| compound | symmetry | system | expt. | theory | remark | result |
|---|---|---|---|---|---|---|
| ZnRh2Se4 | C2/m | - | - | DFT-r2SCAN | - | ⟨d⟩ from the Zn site to its 8 NNs 2.685 angstrom |
| Sn2Ge13Si | P3m1 | - | - | DFT-r2SCAN | - | volume 24.1 A^3/atom |
| CF3I | Cmce, orthorhombic | at 1.5 GPa | - | r2SCAN+rVV10 | - | harmonic mean of the directional hole effective masses 1.380 mₑ |
| C22H18B2 | P2_1/c, monoclinic | at 2 GPa | C22H18B2 (P21/c) at ambient pressure: volume 9.31 Å³/atom (108 K, diffraction) | r2SCAN+D3(BJ) | - | volume 8.1 A^3/atom |
| BaSrCrSnO6 | F-43m, cubic | under biaxial strain of -1.5% in the (001) plane | - | DFT-r2SCAN | - | volume 12.6 A^3/atom |
| Sn4HgS5 | R-3m | - | - | DFT-r2SCAN | - | volume 23.8 A^3/atom |
| PtZn2Ge | P6_3/mmc, hexagonal | under biaxial strain of +1.5% in the (0001) plane | - | DFT-r2SCAN | - | volume 16.3 A^3/atom |
| BaGe2 | P6/mmm, hexagonal | - | - | DFT (LDA) | - | elastic tensor component C33 72.44 GPa; elastic tensor component C44 36.72 GPa; Voigt-Reuss-Hill Poisson ratio ν_VRH 0.346 |
| MoMnCu6 | P-6m2, hexagonal | same cell size and shape as MoMnCo6 | - | DFT-PBEsol | - | density of states within about 0.2 eV of the Fermi energy 0.694 states/eV per atom; spin polarization around the Fermi energy -19.36 %; largest atomic spin magnetic moment 3.322 Bohr magnetons |
| Ti3Nb3Ir2 | Pmm2, orthorhombic | - | - | DFT-HSE06 | - | lowest Γ-point phonon frequency excluding acoustic modes (imaginary reported as negative) 121.5 cm^-1 |
| ZrNb3Se8 | R-3m, rhombohedral | under biaxial strain of +1.2% in the (0001) plane | - | r2SCAN+rVV10 | - | density of states within about 0.4 eV of the Fermi energy 0.535 states/eV per atom; E_strained − E_unstrained 3.076 meV per atom; direction-averaged in-plane stress σ_ip (positive for tension) 1.782 GPa |
| C15b MgYNi4 | - | - | - | DFT (LDA) | - | density of states within about 0.2 eV of the Fermi energy 0.818 states/eV per atom |
| Sr3Pd3Ga2Sn | Amm2, orthorhombic | - | - | optB88-vdW | - | density of states within about 0.4 eV of the Fermi energy 0.489 states/eV per atom |
| PrAgAl3 | I4mm, tetragonal | under biaxial strain of +0.75% in the (100) plane | - | DFT-HSE06 | - | volume 20.8 A^3/atom |
| alpha-Mg2V2O7 | P2_1/c, monoclinic | - | - | DFT-HSE06 | - | lowest Γ-point phonon frequency excluding acoustic modes (imaginary reported as negative) 118.7 cm^-1 |
| MgLi2SiTe4 | I-42m, tetragonal | - | - | DFT-r2SCAN | - | strong-absorption onset (α = 10 μm⁻¹) 2.649 eV; spectral reflectance at 589 nm 22.88 %; refractive index at 589 nm 2.833; k at 589 nm 0.042; refractive index at 193 nm 2.064; k at 193 nm 2.077 |
| Cd2MgS2Se | Imm2, orthorhombic | - | - | DFT-r2SCAN | - | volume 25.6 A^3/atom |
| Na2ZnSiSe4 | I-4, tetragonal | at 6 GPa | - | DFT-PBEsol | - | m_e* 0.20 mₑ |
| CF5NS2 | P-1, triclinic | - | volume 15.72 Å³/atom (diffraction) | HSE06+D3 | - | volume 15.5 A^3/atom |
| BaZnIn | C2/m, monoclinic | - | - | DFT-PBEsol | - | formation energy from the elements -0.34 eV atom⁻¹ |
| MnHgF2 | C2/m, monoclinic | (001) in-plane biaxial strain of +3%, no out-of-plane cell relaxation | - | DFT-r2SCAN | - | net magnetic moment μ 0.00 μ_B/atom |
| FePtPdMn | I-4m2, tetragonal | - | - | DFT (LDA) | not the ground state | density of states within about 0.2 eV of the Fermi energy 1.089 states/eV per atom; Fermi velocity averaged over the Fermi surface 2.644 10⁵ m/s; spin polarization around the Fermi energy -28.42 %; largest atomic spin magnetic moment 3.349 Bohr magnetons |
| CdGa2S2Se2 | P1 | on the lattice of MnGa2S2Se2 | - | LC-ωPBE | - | elastic-constant Debye temperature T_D 268.8 K |
| CuGa4MnSe8 | R3m, rhombohedral | - | - | DFT-HSE06 | - | volume 21.7 A^3/atom |
| Mn7Co | I4/mmm, tetragonal | - | - | SevenNet-0 (machine-learned potential) | - | elastic tensor component C44 92.37 GPa; Voigt-Reuss-Hill Poisson ratio ν_VRH 0.398; longitudinal sound speed in the polycrystalline material 6.127 km s⁻¹; polycrystalline transverse sound velocity 2.522 km s⁻¹; elastic-constant Debye temperature T_D 384.6 K |
| InS | - | 2D form | - | DFT-PBEsol | - | lowest Γ-point phonon frequency excluding acoustic modes (imaginary reported as negative) 43.76 cm^-1 |
| Ga3BN3P | Cm, monoclinic | at 6 GPa | - | DFT-r2SCAN | - | volume 11.4 A^3/atom |
| ZrN | P-62m, hexagonal | same cell size and shape as ZrO | unstrained ZrN (Fm-3m): shear modulus 160 GPa; unstrained ZrN (fcc, Fm-3m): Young's modulus 510 GPa | DFT-r2SCAN | - | density of states within about 0.2 eV of the Fermi energy 0.477 states/eV per atom; Hill shear modulus 95.06 GPa; modulus of elasticity (Hill average) 250.8 GPa; elastic tensor component C11 324.6 GPa; elastic tensor component C12 215.1 GPa; elastic tensor component C13 130.3 GPa |
| ReWSe4 | P-3m1, trigonal | - | - | LDA+SOC | - | density of states within about 0.4 eV of the Fermi energy 0.482 states/eV per atom |
| C22H14N2O2S | C2/c | +1.6% biaxial strain in the (100) plane | - | HSE06+D3(BJ) | - | calculated minimum direct band gap 2.453 eV |
| W3ReO12 | Cm | - | - | DFT (LDA) | - | density of states within about 0.4 eV of the Fermi energy 0.122 states/eV per atom |
| In2NSb | R3m | - | - | DFT-PBEsol | - | volume 23.5 A^3/atom |